Simulation summary

Sn2SiS6 (Ibam, #72) by r²SCAN+rVV10 → formation energy -0.50 eV/atom
WC-type VN by DFT-PBEsol → density 6.47 g/cm³, energy above competing phases -197 meV/atom, states at Fermi level 0.14 per eV per atom; vs experimental value: VN (cubic, Fm-3m): density = 6.04 g/cm³
Na2CuIn2 (R-3m), (11-23) surface by DFT-r2SCAN (remark: perhaps lowered by a distortion) → surface energy 0.30 J/m2
tetragonal Bi4Ti3O12 by r²SCAN+rVV10 → volume 12.4 Å³/atom; vs experimental value: Bi4Ti3O12 (Fmmm): volume = 12.97 Å³/atom (diffraction)
CaMo2O4 (Fd-3m), neutral Mo vacancy by r²SCAN+U → change of the net moment by a vacancy 0.00 μB
Au-Zn compound AuZn3 (P6_3/mmc, #194), (10-13) surface plane by DFT-r2SCAN → surface energy 0.87 J/m2
Mg2In4Sn2As8H (Cm, #8), spin-unpolarized by DFT-r2SCAN → volume 26.5 Å³/atom
ordered Hg0.2Zn0.8Te0.2Se0.8 (I-4m2, #119) by r²SCAN+rVV10 → calculated band gap 0.97 eV
Y-Sn compound YSn2 (Cmcm, #63), (010) surface plane by DFT-PBEsol → surface energy 1.00 J/m2
hafnium zirconium nitride (Hf6Zr3N) (P6_3/mcm, #193) by DFT-r2SCAN → density 10.86 g/cm³, energy above competing phases 25 meV/atom, cohesive energy 6.42 eV/atom, states at Fermi level 0.63 per eV per atom
InAlP2 (P-4m2), start: r²SCAN by GW (G0W0 from r²SCAN) → calculated band gap 2.45 eV; vs experimental value: In0.5Al0.5P (zincblende random alloy, F-43m): smallest direct gap = 2.6 eV (film, low-temperature optical absorption)
barium nickel iridium oxide (Ba3NiIr2O9) (P6_3/mmc, #194) by DFT-r2SCAN → formation energy -1.88 eV/atom